Crystal; Symmetry; Case; Method; Remark; Result; measured
Co2NiSi6; P-3m1; under biaxial strain of -1.2% in the (11-20) plane; DFT-PBE; -; "density of states within about 0.2 eV of the Fermi level 0.229 states/eV per atom; energy relative to the unstrained cell 3.895 meV/atom; mean in-plane stress, positive in tension -3.939 GPa"; -
Mo2SeTe3; Imm2; +1% biaxial strain in the (010) plane; rev-vdW-DF2; -; "energy relative to the unstrained cell 2.322 meV/atom; mean in-plane stress, positive in tension 1.552 GPa"; -
half-Heusler YPdBi; F-43m; -; DFT-PBE; -; bulk modulus 78 GPa; -
Mo2Cr2CN3; P-3m1; -; DFT (LDA); -; density of states within about 0.4 eV of the Fermi level 0.522 states/eV per atom; -
Ba2TiVS6; P-3m1; -; DFT (r2SCAN); -; net moment 0.05 μB per atom; -
Li2CuIn; Fm-3m; -; PET-OMat-S (machine-learned potential); -; "shear modulus (Hill average) 14.13 GPa; Young's modulus (Hill average) 37.97 GPa; elastic constant C11 43.69 GPa; elastic constant C12 38.98 GPa; elastic constant C44 36.59 GPa; Poisson's ratio (Hill average) 0.344"; -
Gd2Ti6Fe8Ge3; R-3m; -; PBE+U; -; largest spin moment on one atom 7.010 μB; -
Ni2GeSi; Pmc21; -1% biaxial strain in the (010) plane; PET-MAD-S 1.6 (machine-learned potential); -; volume 12.5 Å³ per atom; -
GeSi2N4; R3m; +2.4% strain applied along the [1-100] axis; AM05; -; hole mass (harmonic mean over directions) 0.845 m_e; -
La2BiAl3O9; P-3m1; -; DFT-PBE; -; lowest optical phonon at the zone centre (negative if imaginary) -115.2 cm⁻¹; -
Ge2Si; I-4m2; under biaxial strain of +2% in the (110) plane; PET-MAD-S 1.6 (machine-learned potential); -; "energy relative to the unstrained cell 6.420 meV/atom; mean in-plane stress, positive in tension 2.286 GPa"; -
SnGeSiN4; Pm; -0.5% strain applied along the [100] axis; DFT-PBEsol; -; "energy relative to the unstrained cell 0.157 meV/atom; uniaxial stress, positive in tension -0.635 GPa"; -
eta-Fe5Si3; -; -; DFT-PBEsol; -; volume 11.0 Å³ per atom; volume = 11.58 Å³/atom (diffraction)
LiSbO2; P3m1; at 4 GPa; r2SCAN+rVV10; -; volume 14.4 Å³ per atom; -
MgHgZn2Te4; P-4m2; -2.25% strain applied along the [100] axis; PET-OMat-S (machine-learned potential); without LO-TO splitting; top optical phonon 276 cm⁻¹; -
HfZrN2; P4/mmm; -; MACE-MPA-0 (machine-learned potential); -; bulk modulus 267 GPa; -
zinc-blende scandium nitride; F-43m; -; WC; -; "shear modulus (Hill average) 44.26 GPa; Young's modulus (Hill average) 120.8 GPa; energy relative to the rocksalt structure 379.6 meV/atom; Poisson's ratio (Hill average) 0.365; longitudinal speed of sound in a polycrystal 7.766 km/s"; -
MgZn2O3; P3m1; -; PET-OMAD-S+D3(BJ) (machine-learned potential); -; volume 11.6 Å³ per atom; -
Ge2Ga2Te5; P-3m1; -; DFT (LDA); -; density of states within about 0.2 eV of the Fermi level 0.378 states/eV per atom; -
TiNb2MoN4; P3m1; under biaxial strain of +0.5% in the (11-20) plane; DFT (r2SCAN); -; volume 10.4 Å³ per atom; -
Yb2SO; P4/mmm; +2% biaxial strain in (001), no Poisson relaxation; DFT-PBEsol; 4f levels left out; calculated band gap 1.99 eV; -
TiCu; Amm2; -3% strain applied along the [100] axis; DFT-PBEsol; -; density of states within about 0.2 eV of the Fermi level 1.029 states/eV per atom; -
SiC (silicon carbide); P-6m2; -; DFT-PBEsol; -; "density of states within about 0.2 eV of the Fermi level 0.284 states/eV per atom; mean Fermi velocity 10.87 10⁵ m/s; energy relative to the P3m1 structure 1231 meV/atom"; -
WS3 (tungsten trisulfide); P4/ncc; -; rVV10; doubtful: it includes the strain energy of another functional's geometry; energy relative to the P4/nmm structure -237.6 meV/atom; -